First-principles data

HSE gives Au1 Cd1 Rh1 Y1 [No. 47] a volume per atom of 19.4 A^3/atom.

GGA-PBEsol predicts that Hf1 Si6 V2 [No. 21] has a volume per atom of 13.6 A^3/atom.

PET-OMat-S (machine-learned potential) gives Be1 S2 Se2 Zn3 [No. 35] a volume per atom of 20.2 A^3/atom.

Experimentally, CdTe (P63mc) has a band gap of 1.47 eV (film, UV-Vis absorption). HSE gives wurtzite CdTe [P63mc] a calculated lowest direct bandgap of 1.553 eV.

HISS predicts that RuB2 [Pmmn] (+1.5% shear strain between [001] and [100]) has a lowest Γ-point phonon frequency excluding acoustic modes (imaginary reported as negative) of 166.2 cm^-1.

TPSS predicts that Al3P2Sb [P3m1] (-1.6% uniaxial strain along [11-20]) (remark: doubtful: the gap is so narrow that the bands may be crossed or inverted) has a calculated electronic band gap of 0.12 eV.

GGA-PBEsol predicts that Cu5 S1 Sc1 [No. 123] has a volume per atom of 13.9 A^3/atom.

MACE-MPA-0 (machine-learned potential) predicts that Al2 As1 In1 P2 [No. 119] (-4.5% biaxial strain in the (110) plane) has a strain energy Es of 29.93 meV per atom and a mean in-plane normal stress in the tension-positive convention of -4.649 GPa.